Computed values

MoVSe4 (P-6m2) was studied in HSE, where its maximum atom-resolved spin moment equals 1.278 μB. rhombohedral ReRu (R$\bar{3}$m) was studied in optB86b-vdW, where its near-Fermi-level density of states (DOS, window half-width ≈ 0.2 eV) equals 0.994 states/eV per atom and its ⟨v$_F$⟩ equals 5.674 10⁵ m/s. cubic NiSe$_2$ (Pa$\bar{3}$) (under biaxial strain of -3% in the (111) plane) was studied in PET-OMat-S (machine-learned potential), where its strain energy equals 13.44 meV atom⁻¹ and its mean biaxial stress (tension positive) equals -4.380 GPa. Experiment gives PRuZr (P-62m) a = 6.459, c = 3.778 Å (Fe2P type, 298 K). Within GGA-PBEsol, h-PRuZr (P$\bar{6}$2m) is found to have a ρ$_{calc}$ of 8.291 g/cm³, an average nearest-neighbour interatomic distance of 2.527 Å, a length of lattice vector a of 6.410 Å, a c-axis length of 3.770 Å and an avg. NN distance at the Zr site (15 neighbors) of 2.968 Å. Measurements on unstrained O2Ru (P42/mnm) find a volume of 10.45 Å³/atom (diffraction). rutile O$_2$Ru (under biaxial strain of +1.2% in the (001) plane) was studied in GFN1-xTB (tight binding), where its atomic volume equals 11 Å^3/atom. Within GGA-PBEsol, trigonal ordered CdS$_{0.25}$Se$_{0.5}$Te$_{0.25}$ (P3m1) (under biaxial strain of +1% in the (0001) plane) (remark: without LO-TO splitting) is found to have an ω$_{max}$(Γ) of 267 cm^-1. Within LDA, orthorhombic FeMn$_3$Ni$_4$ (Cmmm) (remark: doubtful: it includes the strain energy of another functional's geometry) is found to have a formation energy from the elements of 0.2 eV atom⁻¹. Experiment gives unstrained O2Sn (rutile, P42/mnm) a highest zone-centre phonon of 782 cm⁻¹ (single crystal, B2g). anatase-type O$_2$Sn ((001)-plane biaxial strain: +2.4%, cell clamped out of plane) was studied in revPBE+D3(BJ) (remark: without LO-TO splitting), where its ω$_{max}$(Γ) equals 647 cm^-1. orthorhombic BFeW (Pnma) was studied in GGA-PBE, where its atomic volume equals 10 Å^3/atom. Within GGA-PBE, orthorhombic O$_6$Pb$_2$SnTi (Pmm2) (under +6.75% shear between [100] and [010]) is found to have a CBM effective mass of 0.81 m₀. Within r²SCAN, Al2TaNbO8 (Immm) is found to have a CBM effective mass of 0.94 m₀. trigonal Ge$_4$Ru$_3$Si (P3m1) (under biaxial strain of -2.25% in the (0001) plane) was studied in r²SCAN, where its atomic volume equals 17 Å^3/atom. Experimentally, unstrained AsGa (F-43m) has a highest zone-centre phonon of 269.1 cm⁻¹ (polycrystal, 295 K, micro-Raman). cubic AsGa (under biaxial strain of +2% in the (001) plane) was studied in bond-order (force field) (remark: without LO-TO splitting), where its ω$_{max}$(Γ) equals 299 cm^-1. cubic FK (Fm$\bar{3}$m) (under biaxial strain of +1.2% in the (111) plane) was studied in PBEsol+D3(BJ), where its strain energy equals 0.957 meV atom⁻¹ and its mean biaxial stress (tension positive) equals 0.671 GPa. hexagonal ordered FeSn$_{0.5}$Ge$_{0.5}$ (P$\bar{6}$m2) was studied in GGA-PBE, where its total magnetic moment per atom equals 0.8 μ_B/atom. orthorhombic B$_2$CoMn (Pmn2$_1$) (-0.8% [100] uniaxial strain) was studied in GGA-PBE, where its longest center-to-vertex distance in the Mn coordination polyhedron equals 2.200 Å and its mean transverse strain ε$_{trans}$ equals 0.270 %.